Simulation summary

Formula; Space group; experiment; Theory; Volume [Å³/atom]
LaCu₂; P6/mmm; volume 20.81 Å³/atom (diffraction); revPBE; 21.6
USi₃; Pm3̄m; volume 16.44 Å³/atom (diffraction); MACE-MPA-0 (a learned potential that was trained on PBE), at its own relaxed structure and not DFT's; 16.3
Ba3Gd2P4S16; Pbcn; volume 24.87 Å³/atom (293 K, diffraction); PBE0; 25.9
rocksalt TmAs; -; volume 23.28 Å³/atom (diffraction); r2SCAN+D4; 23.1